Task: estimate the r²SCAN+rVV10 result for Y4Se7 (P-42m).
Answer: volume 24 Å³ per atom

Q: What does DFT (r2SCAN) give for orthorhombic CaBeTe₂ (Fdd2)?
A: The volume is 28 Å³ per atom.

Q: What does r²SCAN+U give for CeMnTeO6 (P-31c)?
A: The volume is 13 Å³ per atom.

Q: What does DFT (r2SCAN) give for Fe8Co2Ga (C2/m)?
A: The volume is 12 Å³ per atom.

Q: What does hybrid DFT (HSE06) give for monoclinic CaAlTaO₅ (C2/c)?
A: The volume is 13 Å³ per atom.
Experiment gives CaAlTaO5 (P21/c) a volume of 12.47 Å³/atom (170 K, diffraction).

Q: What does r²SCAN+D4 give for rhombohedral Bi₃Se₄ (R3̄m)?
A: The volume is 29 Å³ per atom.
As measured, it has a volume of 29.67 Å³/atom (diffraction).

Q: What does DFT (r2SCAN) give for tetragonal Sr₂OTe (P4/nmm)?
A: The volume is 27 Å³ per atom.

Task: estimate the r²SCANh result for Ca6TiO8 (Fm-3m).
Answer: volume 14 Å³ per atom

Task: estimate the DFT (r2SCAN) result for In5P3Te3 (Pmm2).
Answer: volume 30 Å³ per atom

Q: What does hybrid DFT (HSE06) give for rhombohedral Sr₆BiAl(BO₃)₆ (R3̄)?
A: The volume is 12 Å³ per atom.

Q: What does DFT (r2SCAN) give for tetragonal SrAg₂GeS₄ (I4̄2m)?
A: The volume is 23 Å³ per atom.

Task: estimate the DFT (r2SCAN) result for TcSb2 (Pnnm).
Answer: volume 22 Å³ per atom